Calculated properties

Cd$_2$ZnTe$_3$ (Imm2, #44)
functional: hybrid DFT (HSE06)
computed minimum direct band gap: 1.66 eV

Ba$_3$ScBi$_3$ (Cmce, #64)
functional: hybrid DFT (HSE06)
computed minimum direct band gap: 1.24 eV
computed band gap including spin-orbit coupling: 0.92 eV

CdZn3O4 (Pmn21)
functional: hybrid DFT (HSE06)
computed minimum direct band gap: 1.99 eV
computed band gap including spin-orbit coupling: 1.99 eV
density: 5.99 g/cc
energy relative to the most stable decomposition products: 12 meV atom⁻¹
expt.: CdZn3O4 (alloy, P63mc): band gap = 2.46 eV (film, near-band-edge luminescence)

CaVSi2O6 (C2/c)
functional: r²SCANh
computed minimum direct band gap: 3.09 eV
density: 3.60 g/cc
energy relative to the most stable decomposition products: -7 meV atom⁻¹

Ba$_3$Sn$_2$ (P4$_3$2$_1$2, #96)
functional: hybrid DFT (HSE06)
computed minimum direct band gap: 0.94 eV
computed band gap including spin-orbit coupling: 0.73 eV

Ba2Hf3S8 (C2/m)
functional: hybrid DFT (HSE06)
computed minimum direct band gap: 2.71 eV

ordered Mg$_{0.5}$Cd$_{0.25}$Zn$_{0.25}$S (I$\bar{4}$2m, #121)
functional: hybrid DFT (HSE06)
computed minimum direct band gap: 3.50 eV

ordered Mg$_{0.2}$Cd$_{0.4}$Zn$_{0.4}$S (I$\bar{4}$m2, #119)
functional: hybrid DFT (HSE06)
computed minimum direct band gap: 2.76 eV

cubic Mg$_2$Si
functional: hybrid DFT (HSE06)
computed minimum direct band gap: 2.54 eV
density: 2.00 g/cc
energy relative to the most stable decomposition products: -68 meV atom⁻¹
expt.: smallest direct gap = 2.17 eV, density = 1.99 g/cm³ (300 K)

KLuTe2 (R-3m)
functional: hybrid DFT (HSE06)
computed minimum direct band gap: 3.14 eV

Ba3Fe2WO9 (P63mc)
functional: hybrid DFT (HSE06)
computed minimum direct band gap: 3.63 eV

stannite Cu$_2$ZnGeSe$_4$
functional: hybrid DFT (HSE06)
computed minimum direct band gap: 0.88 eV
computed band gap including spin-orbit coupling: 0.80 eV
density: 5.45 g/cc
energy relative to the most stable decomposition products: 7 meV atom⁻¹
expt.: density = 5.549 g/cm³ (stannite, 300 K, X-ray); Cu2ZnGeSe4 (phase not stated): band gap = 1.63 eV (direct); Cu2ZnGeSe4 (I-4): band gap = 1.38 eV (powder, diffuse reflectance)

LiBa$_4$Bi$_3$O$_{11}$ (Amm2, #38)
functional: DFT (r2SCAN)
computed minimum direct band gap: 0.73 eV
computed band gap including spin-orbit coupling: 0.21 eV

AgCuCdSiTe$_4$ (I$\bar{4}$, #82)
functional: hybrid DFT (HSE06)
computed minimum direct band gap: 1.12 eV

ordered CdSn$_{0.5}$Si$_{0.5}$As$_2$ (I$\bar{4}$, #82)
functional: HSEsol
computed minimum direct band gap: 0.92 eV
computed band gap including spin-orbit coupling: 0.84 eV
density: 5.50 g/cc
energy relative to the most stable decomposition products: 3 meV atom⁻¹

ScSI (Pmmn, #59)
functional: hybrid DFT (HSE06)
computed minimum direct band gap: 2.66 eV
computed band gap including spin-orbit coupling: 2.35 eV

Sr$_6$SnO$_8$ (Fm$\bar{3}$m, #225)
functional: hybrid DFT (HSE06)
computed minimum direct band gap: 4.05 eV
computed band gap including spin-orbit coupling: 3.96 eV

BaHgO$_2$ (R$\bar{3}$m, #166)
functional: hybrid DFT (HSE06)
computed minimum direct band gap: 4.02 eV
computed band gap including spin-orbit coupling: 3.94 eV

(NS$_2$)(AsF$_6$) (C2/m, #12)
functional: hybrid DFT (HSE06)
computed minimum direct band gap: 3.36 eV
computed band gap including spin-orbit coupling: 3.33 eV

PrScO3 (Pnma)
functional: hybrid DFT (HSE06)
remark: 4f levels left out
computed minimum direct band gap: 6.10 eV
computed band gap including spin-orbit coupling: 6.06 eV
expt.: band gap = 4.74 eV

SrCa2O3 (P-3m1)
functional: hybrid DFT (HSE06)
computed minimum direct band gap: 5.31 eV
computed band gap including spin-orbit coupling: 4.99 eV

Ba3Sc2O6 (I4/mmm)
functional: hybrid DFT (HSE06)
computed minimum direct band gap: 3.43 eV

GaAl2As3 (Cc)
functional: hybrid DFT (HSE06)
computed minimum direct band gap: 2.35 eV
computed band gap including spin-orbit coupling: 1.97 eV

CO$_2$ (Pa$\bar{3}$, #205)
functional: hybrid DFT (HSE06)
computed minimum direct band gap: 8.53 eV